When orthorhombic ScZrLa2Ge2 (Immm) is calculated with r²SCAN, the formation energy is -0.75 eV per atom. When orthorhombic Ga2Al2PAs3 (Pmm2) is calculated with r²SCAN, the volume is 22.2 Å³ per atom. When FeZnSn2O6 (R3) is calculated with GGA-PBEsol, the bulk modulus is 164 GPa. When tetragonal Al2In2P3As (P-4m2) is calculated with WC, the calculated band gap is 1.04 eV. When hexagonal Zr2Se (P6_3/mmc) is calculated with GFN1-xTB (tight binding) (remark: doubtful: it relaxed to a cell whose proportions differ from the given one's by over 8%), the lowest optical phonon at the zone centre (negative if imaginary) is 38.01 cm⁻¹. When cubic NbBaO3 (pressure: 15 GPa) is calculated with HSEsol, the density of states within about 0.2 eV of the Fermi level is 0.162 states/eV per atom. When tetragonal RbCsN3I (P42_12) is calculated with rMS-RPBEl, the formation energy is -0.51 eV per atom. We ran r²SCAN on hexagonal Al5Nb (P6_322) and found that its resistivity at 300 K is 61.5 μΩ cm. When Rb5AgO2Te (P4/mmm) is calculated with AM05, the mean electron effective mass is 0.47 electron masses. We ran GGA-PBEsol on tetragonal ZnMg4Se5 (I-4m2) and found that its calculated band gap is 2.13 eV. We ran r2SCAN-L on tetragonal VLiNaKSe4 (I-4) and found that its calculated band gap is 1.08 eV. We ran r²SCAN on tetragonal Be4MgSSe4 (I-4m2) and found that its lowest optical phonon at the zone centre (negative if imaginary) is 65.05 cm⁻¹. We ran r²SCAN on HfZr3C4 (Pm-3m) and found that its electron-phonon coupling constant λ is 0.184 and its electrons' mean free path at 300 K is 21.04 nm. Measurements on Cu2SrSi2 (I4/mmm) find a volume of 17.64 Å³/atom (diffraction). When tetragonal Cu2SrSi2 (I4/mmm) is calculated with PET-OMat-S (machine-learned potential), the volume is 17.4 Å³ per atom. In experiments on unstrained Si3N4 (amorphous), the electronic permittivity is 4.2. In experiments on unstrained Si3N4 (α, P31c), the refractive index is 2.1 (single crystal). When alpha-Si3N4 (P31c) ((11-20) plane strained biaxially by +4.5%) is calculated with GGA-PBEsol, the lowest optical phonon at the zone centre (negative if imaginary) is 199.7 cm⁻¹, the mean electronic relative permittivity is 4.480 and the long-wavelength refractive index (mean over directions) is 2.117. We ran GGA-PBEsol on tetragonal ZnBeGe2As4 (I-4) and found that its elastic constant C13 is 49.77 GPa, its elastic constant C33 is 117.2 GPa, its elastic constant C44 is 58.30 GPa, its Poisson's ratio (Hill average) is 0.235, its longitudinal speed of sound in a polycrystal is 5.089 km/s and its transverse speed of sound in a polycrystal is 2.994 km/s. When orthorhombic AgYTe2 (P2_12_12_1) is calculated with GGA-PBEsol, the volume is 28.3 Å³ per atom. We ran MS0 on orthorhombic Ni2HfSi2 (Fmmm) and found that its volume is 13.2 Å³ per atom. When HfRuIr6 (P4/mmm) is calculated with HISS, the calculated band gap is 0.00 eV. We ran LDA on TeO3 (R-3c) (+1.6% biaxial strain in the (10-10) plane, other dimensions held) and found that its energy relative to the unstrained cell is 5.232 meV/atom and its mean in-plane stress, positive in tension is 5.020 GPa. We ran GGA-PBEsol on tetragonal TaLiNa2S4 (P-42m) (uniaxial strain ∥ [100]: +2%, transverse dimensions constant) and found that its energy relative to the unstrained cell is 1.071 meV/atom and its uniaxial stress, positive in tension is 0.472 GPa. When BaCu2Se2 (I4/mmm) is calculated with PET-OMAD-S (machine-learned potential), the formation energy is -0.88 eV per atom. We ran r²SCAN on AgCuAl4 (P4/mcc) and found that its bulk modulus is 102 GPa. We ran GGA-PBEsol on tetragonal In3Al3Co4Mn2 (I4/mmm) and found that its bulk modulus is 142 GPa.